DFT results

According to r2SCAN+D3, CsGeI3 (R3m) has a theoretical band gap E_g of 0.9 eV. Experiment gives it a band gap of 1.74 eV (300 K, band-edge photoluminescence peak).

According to HSEsol, w-aluminum nitride has a theoretical band gap E_g of 5.7 eV. In experiments on it, the band gap is 6.2 eV (2H, direct).

At the OFR2 level, chalcopyrite AgFeSe2 (I-42d) shows a theoretical band gap E_g of 0.3 eV. In experiments on it, the band gap is 0.23 eV (chalcopyrite).

According to HSE06, corrected for spin-orbit coupling, Tl4PbTe3 (I4/mcm) has a theoretical band gap E_g of 0.1 eV. When Tl4PbTe3 (I4/mcm) is measured, the band gap is 0.19 eV (tetragonal, single crystal, ellipsometry / UV-vis diffuse reflectance).

According to r2SCAN, cubic RbBH4 (F-43m) has a theoretical band gap E_g of 6.5 eV.

At the HSEsol level, cubic Ti₄CdCu₃O₁₂ (Im-3) shows a theoretical band gap E_g of 3.1 eV.

At the revTPSS level, tetragonal cadmium phosphide shows a theoretical band gap E_g of 0.0 eV. Experimentally, it has a band gap of 0.55 eV (tetragonal, low (cryogenic) temperature).

At the BEEF-vdW level, orthorhombic lithium gallium selenide (LiGaSe₂) (Pna2₁) shows a theoretical band gap E_g of 2.0 eV. Experimentally, LiGaSe2 (Pna21) has a band gap of 3.65 eV (single crystal, 298 K).

At the HSE06 level, vacancy-ordered double perovskite rubidium hexabromostannate (Fm-3m) (geometry optimized at the r²SCAN+rVV10 level) shows a theoretical band gap E_g of 2.2 eV.

At the MS2 level, 1T-zirconium diselenide shows a theoretical band gap E_g of 0.6 eV. As measured, it has a band gap of 1.2 eV.

According to PBEsol, monoclinic Hg₃Tl₂Te₄ (C2/c) has a theoretical band gap E_g of 0.4 eV. When Hg3Tl2Te4 (C2/c) is measured, the optical gap is 0.9 eV (at an unstated temperature).

At the r2SCAN level, cesium silver bismuth bromide double perovskite shows a theoretical band gap E_g of 1.7 eV. In experiments on it, the optical gap is 1.87 eV (an indirect gap, at room temperature, from the optical absorption onset).